Ca4Bi6O13 (Amm2)
functional: r2SCAN+D3(BJ)
calculated smallest direct gap: 2.314 eV
lab value: band gap 2.82 eV (powder, diffuse reflectance)

ScGe2NbO8 (I-4)
functional: rMS-RPBEl
formation energy: -2.16 eV per atom

2H-SnS2 (P-3m1), at 1.5 GPa
functional: N12-SX
calculated smallest direct gap: 2.837 eV
lab value: SnS2 (CdI2 type (C6), P-3m1) at ambient pressure: smallest direct gap 2.88 eV (direct transition, optical absorption)

spinel Ge2SiN4, (111) in-plane biaxial strain of +2%
functional: HSE06 hybrid DFT
calculated band gap: 2.73 eV

ordered Hg0.2Cd0.8Se0.8Te0.2 (Imm2)
functional: Stillinger-Weber (force field)
shear modulus (Hill average): 25.21 GPa
Young's modulus (Hill average): 64.75 GPa
Poisson's ratio (Hill average): 0.284
longitudinal speed of sound in a polycrystal: 3.652 km/s
transverse speed of sound in a polycrystal: 2.005 km/s
elastic Debye temperature: 216.7 K

BaCaZnSb2 (Cmc21)
functional: DFT (PBEsol)
volume: 30.3 Å³ per atom

ordered Mg0.5Cd0.5F2 (I41md)
functional: mTASK
remark: doubtful
hole mass (harmonic mean over directions): 2.393 m_e

SO2 (P1), at a pressure of 2 GPa
functional: PET-MAD-S 1.6+D3(BJ) (machine-learned potential)
remark: without LO-TO splitting
highest zone-center phonon frequency: 1300 cm⁻¹
lab value: SO2 (Aea2) at ambient pressure: highest zone-centre phonon 1322 cm⁻¹ (infrared absorption)

FrNa2AsTe4 (I-42m)
functional: PET-MAD-S 1.6 (machine-learned potential)
remark: without LO-TO splitting
highest zone-center phonon frequency: 226 cm⁻¹

AlB3P2Bi2 (Cmm2)
functional: PET-OMat-S (machine-learned potential)
remark: without LO-TO splitting
highest zone-center phonon frequency: 681 cm⁻¹

Ti3GaC (Pm-3m)
functional: SCAN+rVV10
density of states within about 0.4 eV of the Fermi level: 0.627 states/eV per atom

MnPd2Pb (Fm-3m)
functional: PBEsol+DMFT
largest lasting moment of a d shell in the paramagnet: 4.026 μB
largest instantaneous moment of a d shell: 4.096 μB

Zr5Si (R32)
functional: r2SCAN+rVV10
calculated band gap: 0.00 eV

ordered HfAuIn0.25Ga0.75 (P-43m)
functional: DFT-LDA
calculated smallest direct gap: 0.528 eV

α-CF4 (C2/c), at 2 GPa
functional: HSE06+D3
lowest optical phonon at the zone centre (negative if imaginary): 56.01 cm⁻¹

Hg7S6Se (R3m)
functional: DFT (PBEsol)
bulk modulus: 59 GPa

In2GaAl3N6 (P31m)
functional: r2SCAN meta-GGA
volume: 12.2 Å³ per atom

CsKPdCl4 (Pmmm), (001) in-plane biaxial strain of +1.5%
functional: r2SCAN meta-GGA
lattice constant a: 4.366 Å
lattice constant b: 7.148 Å
lattice constant c: 7.654 Å
density: 2.921 g/cm³
mean distance to the nearest neighbour: 2.637 Å
shortest distance from Pd to its first shell of neighbours: 2.323 Å

V2Zn2C (R-3m)
functional: optB86b-vdW
density of states within about 0.2 eV of the Fermi level: 0.632 states/eV per atom

ordered Ba2CuSb1.5P0.5 (Cm)
functional: mTASK
density of states within about 0.2 eV of the Fermi level: 0.517 states/eV per atom

ordered Na0.5Li0.5CaSb0.5P0.5 (Pm)
functional: HSE06 hybrid DFT
volume: 27.8 Å³ per atom

Zr3VIn2C2 (P3m1)
functional: PET-MAD-S 1.6 (machine-learned potential)
lowest optical phonon at the zone centre (negative if imaginary): 53.70 cm⁻¹

Co2TiSi2 (I4/mmm)
functional: HSE12s
remark: without LO-TO splitting
highest zone-center phonon frequency: 568 cm⁻¹

KCoO2 (P4/nmm)
functional: LDA+U
remark: not the ground state
largest spin moment on one atom: 2.986 μB